r2SCAN0 gives monoclinic InNbO₄ a V/N of 11.8 Å³/atom. In experiments on InNbO4 (P2/c), the volume is 11.96 Å³/atom (diffraction). r2SCAN meta-GGA gives Na2MoO4 [Fd-3m] a V/N of 13.2 Å³/atom. As measured, it has a volume of 13.50 Å³/atom (298 K, diffraction). LAK gives tetragonal WB a V/N of 10.5 Å³/atom. Measurements on WB (I41/amd) find a volume of 10.27 Å³/atom (diffraction). PBE0 predicts that lithium magnesium vanadium oxide (LiMgVO₄) [Cmcm, no. 63] has a V/N of 10.7 Å³/atom. In the lab, it shows a volume of 10.80 Å³/atom (293 K, diffraction). r2SCAN meta-GGA gives cubic Laves phase ScNi₂ a V/N of 13.4 Å³/atom. As measured, it has a volume of 13.72 Å³/atom (diffraction). DFT (PBE) gives strontium bismuth oxide (Sr₂Bi₂O₅) [Pnma, no. 62] a V/N of 19.7 Å³/atom. vdW-DF3-opt2 predicts that the Y-Rh compound YRh₂ [Fd-3m, no. 227] has a V/N of 17.5 Å³/atom. Experimentally, it has a volume of 17.29 Å³/atom (diffraction). revPBE predicts that thallium lead telluride (Tl₄PbTe₃) [I4/mcm, no. 140] has a V/N of 35.8 Å³/atom. In experiments on it, the volume is 31.96 Å³/atom (diffraction). B3LYP predicts that chalcopyrite CdGeAs2 [I-42d] has a V/N of 26.6 Å³/atom. RPBE predicts that the Ni-Hf-Ga compound Ni₂HfGa [Fm-3m, no. 225] has a V/N of 14.5 Å³/atom. When it is measured, the volume is 13.81 Å³/atom (diffraction). DFT (PBE) gives orthorhombic GdAlO₃ a V/N of 10.7 Å³/atom. Experimentally, it has a volume of 10.38 Å³/atom (295 K, diffraction). PBE+D3 predicts that LiMgPO₄ [Pnma, no. 62] has a V/N of 10.0 Å³/atom. Experimentally, it has a volume of 10.05 Å³/atom (diffraction). r2SCAN+rVV10 predicts that rock-salt AgCl [Fm-3m, no. 225] has a V/N of 20.8 Å³/atom. Measurements on it find a volume of 21.33 Å³/atom (diffraction). BLYP gives CdI2-type TiCl₂ (remark: it relaxed far from the starting structure) a V/N of 44.2 Å³/atom. DFT (PBE) gives half-Heusler YPtSb a V/N of 24.2 Å³/atom. As measured, it has a volume of 23.05 Å³/atom (diffraction). HSE06 hybrid DFT predicts that paramelaconite (Cu₄O₃) has a V/N of 12.0 Å³/atom. As measured, Cu4O3 (I41/amd) has a volume of 12.09 Å³/atom (diffraction).